Calculated properties

Ga5Al3N8 [P3m1] by evGW0@PBEsol => theoretical smallest valence-to-conduction band gap at the same k-point 3.975 eV
S [Cmme], at 4 GPa by r²SCAN+D3(BJ) => theoretical smallest valence-to-conduction band gap at the same k-point 0.855 eV
AsS2 [C2/m], on the lattice of SbS2 by SCAN+rVV10 => theoretical smallest valence-to-conduction band gap at the same k-point 1.393 eV
polonium(IV) oxide [Fm-3m], +3% biaxial strain in the (001) plane, other dimensions held by HSE06 => theoretical smallest valence-to-conduction band gap at the same k-point 3.466 eV, E(ε) − E(0) 33.52 meV per atom, mean in-plane normal stress in the tension-positive convention 12.61 GPa
MgAl2TiO6 [R3], -2.4% uniaxial strain along [0001] by DD-RSH-CAM => theoretical smallest valence-to-conduction band gap at the same k-point 7.159 eV
Al2CO [I-42d], -1% uniaxial strain along [100] by r2SCAN => theoretical smallest valence-to-conduction band gap at the same k-point 2.691 eV
IrBiS [P213] by DD-PBE0+SOC => theoretical smallest valence-to-conduction band gap at the same k-point 1.168 eV
Zn3STe2 [C222] by OFR2 => theoretical smallest valence-to-conduction band gap at the same k-point 0.602 eV
Al3NP2 [Imm2], at 5 GPa by HSE06 => theoretical smallest valence-to-conduction band gap at the same k-point 0.900 eV
Na2CdSnS4 [I-4] by DD-r²SCANH => theoretical smallest valence-to-conduction band gap at the same k-point 3.902 eV
TlTaF6 [Fm-3m] by r²SCAN0 => theoretical smallest valence-to-conduction band gap at the same k-point 7.242 eV
Ag3GaP2O8 [C2/m], on the lattice of Na3GaP2O8 by r²SCANh => theoretical smallest valence-to-conduction band gap at the same k-point 3.512 eV
Sb2ZrO5 [Cmc21] by optB86b-vdW => theoretical smallest valence-to-conduction band gap at the same k-point 2.248 eV
GaAl2As3 [I-4m2], +2.4% biaxial strain in the (110) plane by r2SCAN => theoretical smallest valence-to-conduction band gap at the same k-point 1.508 eV
BSF [P3m1], on the lattice of BSeF by HSE06+D3(BJ) => theoretical smallest valence-to-conduction band gap at the same k-point 5.354 eV
Ba2MgCdZn2Se6 [C2/m], +0.8% biaxial strain in the (010) plane by HSE06 => theoretical smallest valence-to-conduction band gap at the same k-point 2.889 eV
Nb2FePtSn2 [I-42d], +3% biaxial strain in the (100) plane by HSE06 => theoretical smallest valence-to-conduction band gap at the same k-point 1.285 eV, E(ε) − E(0) 30.93 meV per atom, mean in-plane normal stress in the tension-positive convention 8.585 GPa
SiSn [P-6m2], -2% biaxial strain in the (0001) plane by M06-SX => theoretical smallest valence-to-conduction band gap at the same k-point 1.016 eV
lithium hexachlorohafnate [R-3] by optB88-vdW => theoretical smallest valence-to-conduction band gap at the same k-point 4.082 eV
two-layer pseudowollastonite (monocalcium silicate), -1% biaxial strain in the (001) plane by GW (G₀W₀@r²SCAN) => theoretical smallest valence-to-conduction band gap at the same k-point 7.479 eV
8H-ZnS [P63mc], -0.8% biaxial strain in the (11-20) plane by GW (G₀W₀@r²SCAN) => theoretical smallest valence-to-conduction band gap at the same k-point 3.650 eV [measured: unstrained ZnS (8H, P63mc): band gap 3.83 eV]
OsGaAl [I4mm] by MN12-SX => theoretical smallest valence-to-conduction band gap at the same k-point 2.096 eV
Al5PAsSb3 [Imm2], at 3 GPa by evGW0@r²SCAN => theoretical smallest valence-to-conduction band gap at the same k-point 1.668 eV
CaZn3SeTe3 [R3m], at 4 GPa by HSE06 => theoretical smallest valence-to-conduction band gap at the same k-point 2.529 eV
MgZn3Se4 [P-4m2] by QSGW => theoretical smallest valence-to-conduction band gap at the same k-point 3.562 eV
PbZn4Se3Te2 [R3m], on the lattice of CdZn4Se3Te2 by r2SCAN => theoretical smallest valence-to-conduction band gap at the same k-point 1.016 eV
GaAl2N3 [Immm], -0.75% biaxial strain in the (010) plane by HSEsol => theoretical smallest valence-to-conduction band gap at the same k-point 4.379 eV [measured: GaAl2N3 (alloy, P63mc): band gap 4.87 eV (film, optical transmittance and reflectance)]
CsBaSbBr6 [P312] by DSH => theoretical smallest valence-to-conduction band gap at the same k-point 5.343 eV
InBiO4 [Cmmm], +1.5% biaxial strain in the (001) plane, other dimensions held by HSE06 => theoretical smallest valence-to-conduction band gap at the same k-point 0.762 eV, E(ε) − E(0) 6.323 meV per atom, mean in-plane normal stress in the tension-positive convention 4.751 GPa
Mg2ZnPb3Se3Te3 [P31m] by LDA => theoretical smallest valence-to-conduction band gap at the same k-point 0.813 eV
SiSSe [Ima2], at 4 GPa by rVV10 => theoretical smallest valence-to-conduction band gap at the same k-point 1.952 eV
YNbO4 [C2/m] by HSE06 => theoretical smallest valence-to-conduction band gap at the same k-point 5.446 eV [measured: YNbO4 (C2/c): band gap 4.1 eV (powder, absorption edge and luminescence excitation)]